{"compound": "cubic CdSe (cadmium selenide)", "space_group": "#225", "method": "DFT (r2SCAN)", "density of states within about 0.2 eV of the Fermi energy [states/eV per atom]": 0.187, "Fermi velocity averaged over the Fermi surface [10⁵ m/s]": 3.064, "relative energy vs. the wurtzite polymorph [meV per atom]": 106.6}
{"compound": "tetragonal ZrS (zirconium sulfide)", "space_group": "#129", "system": "+4.5% shear strain between [100] and [001]", "method": "GFN1-xTB (tight binding)", "remark": "doubtful: the cells may differ in a second way, such as a distortion that only some of them made, so their differences needn't come from the stated change", "density of states within about 0.2 eV of the Fermi energy [states/eV per atom]": 2.702, "Fermi velocity averaged over the Fermi surface [10⁵ m/s]": 0.757, "E_strained − E_unstrained [meV per atom]": -19.01, "σ_shear [GPa]": -2.031}
{"compound": "A15 V3Si", "space_group": "#223", "system": "at 12 GPa", "method": "DFT-PBEsol", "density of states within about 0.2 eV of the Fermi energy [states/eV per atom]": 1.432}
{"compound": "rock-salt InSb", "method": "DFT (LDA)", "density of states within about 0.2 eV of the Fermi energy [states/eV per atom]": 0.632, "Fermi velocity averaged over the Fermi surface [10⁵ m/s]": 10.11}
{"compound": "CsCl-type AuLu", "method": "DFT (LDA)", "density of states within about 0.2 eV of the Fermi energy [states/eV per atom]": 0.485, "Fermi velocity averaged over the Fermi surface [10⁵ m/s]": 7.037}
{"compound": "α-Sn", "space_group": "#227", "system": "at 1 GPa", "method": "DFT (r2SCAN)", "density of states within about 0.2 eV of the Fermi energy [states/eV per atom]": 0.024}
{"compound": "Ru2Rh", "space_group": "P-3m1", "method": "DFT (r2SCAN)", "density of states within about 0.2 eV of the Fermi energy [states/eV per atom]": 1.005, "Fermi velocity averaged over the Fermi surface [10⁵ m/s]": 5.606}
{"compound": "tetragonal WRuN (tungsten ruthenium nitride)", "space_group": "#129", "method": "revTPSS", "density of states within about 0.2 eV of the Fermi energy [states/eV per atom]": 0.671}
{"compound": "rutile OsO2", "system": "+3% biaxial strain in the (001) plane, other dimensions held", "method": "DFT-PBEsol", "density of states within about 0.2 eV of the Fermi energy [states/eV per atom]": 0.582, "isotropically averaged Drude plasma energy [eV]": 3.312, "Drude ħω_p (ab-plane component) [eV]": 3.275, "bare c-axis plasma frequency ωp,c [eV]": 3.385, "mean ρ0 × λ over crystal directions [10⁻¹⁶ Ω m²]": 13.70, "in-plane ρλ product [10⁻¹⁶ Ω m²]": 14.27}
{"compound": "fluorite-type CoSi2", "space_group": "Fm-3m", "system": "at 2 GPa", "method": "DFT-PBEsol", "density of states within about 0.2 eV of the Fermi energy [states/eV per atom]": 0.335, "Fermi velocity averaged over the Fermi surface [10⁵ m/s]": 7.576, "isotropically averaged Drude plasma energy [eV]": 6.491, "mean ρ0 × λ over crystal directions [10⁻¹⁶ Ω m²]": 9.166, "experiment": "CoSi2 (Fm-3m) at ambient pressure: plasma energy = 5.8 eV (optical)"}
{"compound": "alpha-Zr", "method": "DFT-PBE", "density of states within about 0.2 eV of the Fermi energy [states/eV per atom]": 1.015, "Fermi velocity averaged over the Fermi surface [10⁵ m/s]": 3.315, "Voigt–Reuss–Hill shear modulus [GPa]": 33.82, "Young's modulus (Voigt–Reuss–Hill average) [GPa]": 90.63, "elastic stiffness c11 [GPa]": 142.7, "elastic stiffness c12 [GPa]": 67.63, "experiment": "shear modulus = 36.4 GPa (α, hcp), Young's modulus = 96.6 GPa (sound velocities), C11 = 143.4 GPa (hcp, single crystal, 298 K), C12 = 72.5 GPa (single crystal, 300 K)"}
{"compound": "LaN2", "space_group": "Fm-3m", "method": "DFT-PBEsol", "density of states within about 0.2 eV of the Fermi energy [states/eV per atom]": 1.372, "Fermi velocity averaged over the Fermi surface [10⁵ m/s]": 3.146, "isotropically averaged Drude plasma energy [eV]": 5.470, "mean ρ0 × λ over crystal directions [10⁻¹⁶ Ω m²]": 6.358}